First-principles data

When Ti4PbC3 [R-3m] is calculated with r2SCAN, the incompressibility is 175 GPa.
When LiCo6Ge6 [P6/mmm] is calculated with r2SCAN, the incompressibility is 172 GPa.
When VGa3 [I4/mmm] is calculated with r2SCAN+rVV10, the incompressibility is 135 GPa.
When BeCN2 [Cmc21] is calculated with r2SCAN+rVV10, the incompressibility is 205 GPa.
In the lab, La2O3 (P-3m1) shows a bulk modulus of 113 GPa (powder, high-pressure equation of state). When lanthana [Pbcn] is calculated with r2SCAN, the incompressibility is 124 GPa.
We ran r2SCAN on AcNiC2 [Amm2] and found that its incompressibility is 127 GPa.
We ran r2SCAN+rVV10 on Pb15TiO17 [Pmm2] and found that its incompressibility is 39 GPa.
When Zn4Sb2Te3 [P-4m2] is calculated with r2SCAN+rVV10, the incompressibility is 48 GPa.
We ran r2SCAN on NiSnF6 [R-3] and found that its incompressibility is 31 GPa.
When Li4Ca3Si2N6 [C2/m] is calculated with r2SCAN, the incompressibility is 101 GPa.
When Mn5RhIr4Pd [P4/mmm] is calculated with r2SCAN, the incompressibility is 207 GPa.
We ran r2SCAN on Rb3GdSc2O6 [P6322] and found that its incompressibility is 97 GPa.
When AgSc23Se24S24 [P1] is calculated with r2SCAN, the incompressibility is 53 GPa.
We ran r2SCAN on LiCaZnAlO4 [I-4] and found that its incompressibility is 93 GPa.
We ran r2SCAN on CoPt2Sn3 [P6_3/mmc] and found that its incompressibility is 127 GPa.
We ran r2SCAN+rVV10 on ordered Ga0.5Al0.5S [R3m] and found that its incompressibility is 36 GPa.